- CuAu-ordered InGaSb2, uniaxially strained by +1.6% along [100]: PET-OMat-S (machine-learned potential) strain energy 1.443 meV atom⁻¹, uniaxial stress (+ tensile, − compressive) 0.869 GPa
- zinc-blende SnC (F-43m), +1.6% uniaxial strain along [110]: PBEsol density ρ 6.746 g/cm3, ⟨dNN⟩ 2.182 Å, shortest C–X distance (X in the first shell) 2.182 Å, distance from C to its farthest first-shell neighbor 2.191 Å, avg. transverse strain εT -0.304 %
- SnSiGe2O8 (P2/m), +3.38% shear strain between [001] and [010]: PBE (remark: without LO-TO splitting) maximum zone-center phonon frequency (no LO-TO splitting) 815 cm-1
- Ta5Nb3C8 (R-3m): r²SCAN cell volume per atom 11.2 Å^3/atom
- NaBiTi2O6 (P4/mmm): r²SCAN a-axis lattice constant 3.865 Å, lattice parameter c 7.775 Å, density ρ 6.059 g/cm3, ⟨dNN⟩ 2.080 Å, shortest interatomic distance involving Bi 2.648 Å; vs measured: Na0.5Bi0.5TiO3 (alloy, rhombohedral perovskite, R3c): density = 6.01 g/cm³ (ceramic, X-ray density, powder XRD Rietveld)
- Hf2NbVO8 (Cmm2), -2% uniaxial strain along [100]: PBEsol distance from O to its farthest first-shell neighbor 2.123 Å, avg. transverse strain εT 0.334 %
- Mg2InVO6 (Cc): PBE computed direct gap Eg,dir 2.179 eV
- L12 ScAl3 (Pm-3m): PBE density of states within about 0.2 eV of the Fermi energy 0.326 states/eV per atom, Voigt–Reuss–Hill shear modulus 68.82 GPa, Hill Young's modulus EH 163.1 GPa, elastic stiffness constant C11 175.5 GPa, elastic stiffness constant C12 41.69 GPa, elastic stiffness constant C44 70.13 GPa; vs measured: shear modulus = 68 GPa, Young's modulus = 164.2 GPa (polycrystal, ultrasonic pulse echo)
- YLiS2O8 (Amm2), pressurized to 10 GPa: PET-OMat-S+D3(BJ) (machine-learned potential) cell volume per atom 10.6 Å^3/atom
- Ge2Sb2Te5 (Cm), +3.6% biaxial strain in (100), no Poisson relaxation: PET-OMAD-S (machine-learned potential) strain energy 21.27 meV atom⁻¹, direction-averaged in-plane stress σip (positive for tension) 2.822 GPa
- HfZrN2 (P4/mmm), uniaxially strained by -1% along [100]: SevenNet-0 (machine-learned potential) cell volume per atom 12.0 Å^3/atom
- PbZn3Te4 (P3m1): PBE density ρ 5.681 g/cm3, ⟨dNN⟩ 2.734 Å, a-axis lattice constant 4.408 Å, lattice parameter c 15.87 Å, Pb-site bond length averaged over the 4 nearest neighbours 3.155 Å
- Pb3S2Se (P2/m): r²SCAN (remark: doubtful: it includes the strain energy of another functional's geometry) formation energy per atom -0.69 eV atom⁻¹
- LiAuTa2O6 (R3): SevenNet-0+D3(BJ) (machine-learned potential) cell volume per atom 11.7 Å^3/atom
- Rb3CoO3 (P21/c): PBE+U net magnetic moment μ 0.00 μB/atom
- SnSiC2 (P-4m2), +1% biaxial strain in the (100) plane: HSE06@PBE computed direct gap Eg,dir 2.754 eV
- ZrCuSiAs (P4/nmm), (001) biaxial strain, ε = -2%: PBEsol cell volume per atom 15.4 Å^3/atom
- Nb3W2Mo (P3m1), -1.6% uniaxial strain along [11-20]: LAK computed E_gap 0.00 eV
- Tl2OsCl3Br3 (Fmm2), +1.2% biaxial strain in the (001) plane: PBEsol net magnetic moment μ 0.22 μB/atom
- Mo2SSe2Te (P3m1), -1.6% biaxial strain in the (0001) plane: MACE-MPA-0+D3(BJ) (machine-learned potential) cell volume per atom 20.1 Å^3/atom
- Hf4S2Se3Te3 (P3m1): LDA density of states within about 0.4 eV of the Fermi energy 0.211 states/eV per atom
- Cu2InAlO4 (Imm2): SevenNet-l3i5+D3(BJ) (machine-learned potential) B0 158 GPa
- dhcp Pd (P6_3/mmc): LAK cell volume per atom 16.4 Å^3/atom; vs measured: Pd (Fm-3m): volume = 14.71 Å³/atom (diffraction)
- Be (P6_3/mmc), (0001) biaxial strain, ε = +1.6%: r²SCAN+rVV10 (remark: without LO-TO splitting) maximum zone-center phonon frequency (no LO-TO splitting) 706 cm-1
- MoN (F-43m): PET-OMAD-S (machine-learned potential) (remark: doubtful: it includes the strain energy of another functional's geometry) total energy with respect to the P63mc structure 411.7 meV atom⁻¹
- Sr3PCl3 (Pm-3m): PBE computed E_gap 1.57 eV
- Ta2VTiSi4 (Pmm2), under +4.5% shear between [010] and [001]: r²SCAN density of states within about 0.2 eV of the Fermi energy 0.422 states/eV per atom, strain energy 12.26 meV atom⁻¹, shear stress 5.773 GPa
- GeSi2O6 (C2), +1.6% uniaxial strain along [100]: rSCAN computed E_gap 5.33 eV
- rhombohedral LaAlO3 (R-3c), at 12 GPa: PBEsol a-axis lattice constant 5.254 Å, lattice parameter c 12.82 Å, density ρ 6.951 g/cm3, ⟨dNN⟩ 1.985 Å, shortest Al–X distance (X in the first shell) 1.861 Å, distance from Al to its farthest first-shell neighbor 1.861 Å; vs measured: LaAlO3 (pseudocubic perovskite, R-3c) at ambient pressure: density = 6.51 g/cm³ (single crystal, 298 K); LaAlO3 (rhombohedrally distorted perovskite, R-3c) at ambient pressure: a = 3.79 Å (pseudo-cubic cell)
- SiGe7 (Amm2), +2% axial strain along [010] at fixed cross-section: PBE ⟨dNN⟩ 2.483 Å, shortest Ge–X distance (X in the first shell) 2.469 Å, distance from Ge to its farthest first-shell neighbor 2.526 Å
- RbZn2BO3H2 (R32): r²SCAN density ρ 3.631 g/cm3, ⟨dNN⟩ 1.634 Å, a-axis lattice constant 4.944 Å, lattice parameter c 17.95 Å, H-site bond distance averaged over the first neighbor shell 1.569 Å
- ScPb2NbO6 (Pmm2), (010) biaxial strain, ε = -3%: HSE06 computed E_gap 3.33 eV; vs measured: unstrained ScPb2NbO6 (alloy, Pm-3m): band gap = 3.2 eV (optical absorption edge)